DFT results

Br₅In₂K₃ (I4/mmm) by HSE03 -> theoretical widest gap near the Fermi level 2.263 eV, theoretical gap between filled and empty levels 2.263 eV
Ba₃Cl₂In₂O₅ (I4/mmm), neutral point defect v_Cl, 24-atom cell by HSE -> theoretical widest gap near the Fermi level 1.526 eV, theoretical gap between filled and empty levels 0.000 eV
CsP₃Zn₄ (P4/mmm) by GW (G0W0 from HSE06) -> theoretical widest gap near the Fermi level 1.152 eV, theoretical gap between filled and empty levels 1.152 eV
Cd₃HgTe₄ (Pmm2), neutral point defect v_Te (next to 3 Cd and 1 Hg), 32-atom cell by MN12-SX -> theoretical widest gap near the Fermi level 1.467 eV, theoretical gap between filled and empty levels 1.467 eV; vs experimental value: Cd0.75Hg0.25Te (alloy, F-43m): optical gap = 1.03 eV (film, electrodeposited, annealed at 300 C, optical absorption)
Al₂Ga₂P₃Sb (Pm) by HSE -> theoretical widest gap near the Fermi level 1.136 eV, theoretical gap between filled and empty levels 1.136 eV
Cd2Zn4S3Se3 (Pmm2) by MVS -> theoretical widest gap near the Fermi level 2.299 eV, theoretical gap between filled and empty levels 2.299 eV
Hf₄S₃Se₅ (Pm) by DFT-LDA -> theoretical widest gap near the Fermi level 0.403 eV, theoretical gap between filled and empty levels 0.403 eV
Cs₄SSe (R3̄m), point defect P_S, 1 in 4 by HISS -> theoretical widest gap near the Fermi level 1.732 eV, theoretical gap between filled and empty levels 1.732 eV, net spin moment of the cell 1 μB, largest spin moment on one atom 0.770 μB
LaLu₃O₉Y₂ (Cm), neutral point defect v_O (next to 2 La and 2 Lu), 30-atom cell by DD-r2SCANH -> theoretical widest gap near the Fermi level 3.669 eV, theoretical gap between filled and empty levels 2.103 eV
Hg₄SSe₁₁Te₄Zn₁₂ (Cm) by HSE -> theoretical widest gap near the Fermi level 1.081 eV, theoretical gap between filled and empty levels 1.081 eV
NaP₂S₆Sc (Fdd2) by HSE -> theoretical widest gap near the Fermi level 3.760 eV, theoretical gap between filled and empty levels 3.760 eV
rhombohedral bismuth iron oxide (R3c) by B3LYP -> theoretical widest gap near the Fermi level 3.600 eV, theoretical gap between filled and empty levels 3.600 eV, largest spin moment on one atom 3.987 μB; vs experimental value: ordered moment = 3.9 μB (for Fe, give or take 0.2, including the spin that spreads onto neighbouring oxygen, at 5 K, by inelastic neutron scattering, on a single crystal)
24R-carborundum by HSE -> theoretical widest gap near the Fermi level 2.643 eV, theoretical gap between filled and empty levels 2.643 eV; vs experimental value: band gap = 2.73 eV (24-layer polytype, the lowest indirect exciton gap, at an unstated temperature)
aluminium tetraoxycarbide (Al₄CO₄) (Cmc2₁), point defect Re_Al (site 3 of 3), 1 in 16 by AM05 (remark: doubtful) -> theoretical widest gap near the Fermi level 1.490 eV
Cd₆MgSeTe₆ (R3m), point defect Zn_Cd (site 4 of 6), 5.56% Zn by HSE -> theoretical widest gap near the Fermi level 1.581 eV, theoretical gap between filled and empty levels 1.581 eV
rhombohedral CuO₂Sc by HSE -> theoretical widest gap near the Fermi level 3.675 eV, theoretical gap between filled and empty levels 3.675 eV; vs experimental value: optical gap = 3.88 eV (3-layer polytype, powder, UV-vis absorption spectra)